How well do first-principles methods describe C22H18Cl2N2Pd (P-1)?

Volume: calculated: rVV10 10.12 Å³/atom; SevenNet-l3i5+D3(BJ) (machine-learned potential) 9.657 Å³/atom; r²SCAN+D3(BJ) 10.05 Å³/atom; r²SCAN+rVV10 9.98 Å³/atom | expt.: 10.53 Å³/atom (200 K, diffraction)